Formula, Space group, System, observed, Method, Remark, Result
ZnGeTeO6, P321, -, -, r2SCAN meta-GGA, -, volume 10 Å³ per atom
UNbO5, P21/c, -, -, r2SCAN meta-GGA, -, largest atomic moment 0.83 μB; magnetisation 0.00 T; lead of parallel spins over the best other order -2.3 meV per magnetic atom
HfNb2Sn, P42/mmc, (112) surface plane, -, DFT (PBEsol), -, work function 3.9 eV
NaGeVO5, P21/c, (10-2) surface plane, -, r²SCAN+rVV10, -, surface energy 0.9 J/m²
MgCrRhS4, Imma, -, -, r2SCAN meta-GGA, -, magnetic moment 0.0 μB per atom
GdSiBO5, P21/c, temperature: 300, -, Boltzmann equation in r²SCAN, -, "mean width of the phonons, as a share of their frequency, at 300 K by the Boltzmann equation in r2SCAN 1.19 %; share of the lattice thermal conductivity that is tunnelling between modes at 300 K by the Boltzmann equation in r2SCAN 4.65 %"
TlTbF4, P3m1, -, -, r2SCAN meta-GGA, -, electronic permittivity by r2SCAN 2.80
TiTa3O6, R-3, "temperature: 300, grain: 50", -, r²SCAN+U, -, lattice thermal conductivity in its best direction at 300 K by the Boltzmann equation in r2SCAN+U 13.50 W/(m K); mean lattice thermal conductivity with one isotope of each element at 300 K by the Boltzmann equation in r2SCAN+U 11.67 W/(m K); share of the heat-carrying phonons' scattering that is by four-phonon collisions at 300 K by the Boltzmann equation in r2SCAN+U 1.9 %; free path beyond which half of the heat is carried at 300 K by the Boltzmann equation in r2SCAN+U 127.8 nm; lattice thermal conductivity along a at 300 K by the Boltzmann equation in r2SCAN+U 10.74 W/(m K); lattice thermal conductivity along b at 300 K by the Boltzmann equation in r2SCAN+U 10.74 W/(m K)
Lu2MoO6, C2/c, -, -, r2SCAN meta-GGA, -, shear modulus 58 GPa; Young's modulus 152 GPa
Ba3La2Ge2Se4, R-3m, -, -, "r²SCAN+rVV10, from the optical spectrum", -, plasma energy of the free electrons 2.02 eV
LaPr(BO3)2, P21/m, -, -, HSE06 hybrid DFT, -, volume 13 Å³ per atom
TiNbS4, P-3m1, -, -, r²SCAN+rVV10, -, volume 19 Å³ per atom
AlN, F-43m, -, "AlN (F-43m): static permittivity 8.07 (film, from the ellipsometric dielectric function)", r2SCAN meta-GGA, -, static dielectric constant 8
Be2GeS4, P-42m, -, -, r2SCAN meta-GGA, -, electronic permittivity by r2SCAN 5.75
magnesium germanium diphosphide, I-42d, -, -, r²SCAN+rVV10, -, formation energy -0.4 eV per atom
Ba3GeO, P63/m, -, -, HSEsol, -, static dielectric constant 32
OsAs4, P21/c, carriers: electrons, -, HSE06 hybrid DFT, -, "electron mass in HSE06, in the lightest direction 0.28 mₑ; electron mass in HSE06, in the heaviest direction 0.62 mₑ; assured density-of-states mass of the electrons in HSE06 0.35 mₑ; complexity factor of the electrons in HSE06 1; assured complexity factor of the electrons in HSE06 1; least vertical distance from the electrons' band to the next, near its edge, in HSE06 1.07 eV"
Dy5AsSe5, C2/m, -, -, r²SCAN with the coupling to phonons, -, Sommerfeld coefficient γ in r2SCAN 8.77 mJ/(mol K²)
Pb4Bi3, P63/m, (14-52) surface plane, -, r²SCAN+rVV10, -, work function 3.9 eV
Sb4O4BrF3, Pc, (210) surface plane, -, r²SCAN+rVV10, -, surface energy 0.2 J/m²
zincblende gallium(III) nitride, -, -, GaN (P63mc): volume 11.52 Å³/atom (diffraction), HSE06 hybrid DFT, -, volume 11 Å³ per atom
WSiO5, C2/c, -, -, r²SCANh, -, theoretical band gap 3.7 eV
magnesium molybdate, F-43m, -, "MgMoO4 (C2/m): static permittivity 7.07 (ceramic, at microwave frequency)", r2SCAN meta-GGA, -, static dielectric constant 3
Na4CaBi2, R-3m, (0001) surface plane, -, r²SCAN+rVV10, -, ionization energy 2.8 eV
Sc12Ni6Ge, Im-3, -, -, r2SCAN meta-GGA, -, largest atomic moment 0.02 μB; magnetisation 0.03 T; size of the spin polarisation at Fermi level 24 %
PbYBiZrO6, Pc, (100) surface, -, r²SCAN+rVV10, may be polar, surface energy 0.4 J/m²
H2O, Cmc21, -, "H2O (ice, P63/mmc): optical gap 7.4 eV (ultraviolet absorption edge)", HSE06 hybrid DFT, -, theoretical band gap 7.3 eV
MgSb, Pbca, "temperature: 300, bands: hse06, carriers: electrons, doping: 19", -, "AMSET without the carriers' screening of phonons (r²SCAN's bands fitted to HSE06's, with spin-orbit coupling)", -, Seebeck coefficient with 10¹⁹ electrons per cm³ at 300 K by AMSET -310 μV/K; peak power factor with electrons at 300 K by AMSET 25.8 μW/(cm K²); peak power factor with electrons at 300 K by AMSET along the best axis 33.3 μW/(cm K²); ratio of the best axis's peak power factor with electrons at 300 K by AMSET to the worst axis's at that doping 2.2; peak figure of merit with electrons at 300 K for an assumed lattice 0.56
Hf3Zr4GeO16, P-42m, wavelength: 506, -, HSE06 hybrid DFT, -, refractive index at 506 nm on HSE06's bands 2.11; birefringence at 506 nm on HSE06's bands 0.061
barium titanium oxide, Amm2, -, "BaTiO3 (P4mm): formation enthalpy -1660 kJ/mol, or -3.441 eV/atom (298 K, Barin's thermochemical tables)", r2SCAN meta-GGA, -, formation energy -3.4 eV per atom
Ca4Sc3N5, R-3m, spin-orbit: if heavy, -, r2SCAN meta-GGA, -, "resistivity at 300 K of a square wire 8 nm wide in r2SCAN, with any correction for spin-orbit coupling 24.9 μΩ cm"
CsGaP2, Cmme, -, -, r2SCAN meta-GGA, -, bulk modulus 29 GPa